Simulation summary

crystal; symmetry; case; method; remark; volume [Å³/atom]; experiment
SnSiO₄; #82; -1.2% axial strain in the [100] direction; r²SCAN; -; 17.7; -
Mn₄TiTa; #216; -; r²SCAN; doubtful; 13.3; -
Sn₂BeMgP₂As₂; #1; +2% (001) biaxial strain; HSE; -; 23.9; -
TiCoCuIn; F-43m; -; LAK; -; 15.0; -
GaAl₃AsSb₃; #25; -; HSE; -; 27.6; -
V₃ZrC₄; #221; -; HISS+SOC; -; 9.7; -
CdPb₄Se₂Te₃; #160; -; LDA; -; 28.8; -
PtRhZr; #194; -; revTPSS; -; 16.3; -
VTaSi₂Sb₂; #99; -; r²SCAN; -; 17.3; -
GeSi₃; #63; -2.25% (001) biaxial strain; GFN1-xTB (tight binding); -; 21.9; -
Ga₂In₂AsP₃; #160; pressure: 1 GPa; GGA-PBEsol; -; 23.2; -
GaIn₄N₅; #82; -; r²SCAN; -; 14.7; -
Co₂LuGe₂; #139; -3% axial strain in the [001] direction; GGA-PBEsol; -; 14.7; -
Pb₂CaSrTeS₃; #6; -; rev-vdW-DF2; -; 28.8; -
BiLaNa₂TeS₃; #6; -; r²SCAN; -; 27.0; -
AgTaZr; #129; -; r²SCAN; -; 19.2; -
stannite Cu2CdSiTe4; I-42m; -1% uniaxial strain along [100]; PET-MAD-S 1.6 (machine-learned potential); -; 28.0; -
CaBaOS; #186; -; r²SCAN; -; 26.0; -
B2 BaTe; -; -; r²SCAN; -; 38.2; BaTe (Fm-3m): volume 42.62 Å³/atom (diffraction)
Ru5Cu; P-6m2; -; r2SCAN+rVV10; -; 13.2; -
GeSn₂S₆; #148; -; rVV10; -; 22.5; -
Zn₃Cd₂SSe₄; #8; -; r²SCAN; -; 24.3; -
Ti₂SiC; #160; -; GGA-PBEsol; -; 12.6; -
B1 ZrN; -; -1.5% axial strain in the [111] direction; PET-OMAD-S (machine-learned potential); -; 11.7; unstrained ZrN (Fm-3m): volume 11.99 Å³/atom (diffraction)
zircon-type LuVO4; I41/amd; +1.2% uniaxial strain along [001]; r2SCAN+D3(BJ)-ATM+SOC; -; 12.7; unstrained LuVO4 (I41/amd): volume 12.80 Å³/atom (298 K, diffraction)
W2Al2S3O5; P1; -; GGA-PBEsol; -; 13.1; -
AuBa₂N; #166; -; WC; -; 27.2; -
Sr2CoZnO2Se2; P3m1; -1.5% uniaxial strain along [11-20]; r²SCAN; not the ground state; 20.3; -
Os₂SrO₆; #162; -; SOGGA11; -; 15.1; -
PbZn4S3Se2; C2/m; -; GGA-PBEsol; -; 19.1; -
AlLiRb₂Cl₆; #225; -; r²SCAN; -; 23.9; -
calcite CaCO3; R-3c; at 4 GPa; r²SCAN; -; 11.8; CaCO3 (R-3c) at ambient pressure: volume 12.25 Å³/atom (295 K, diffraction)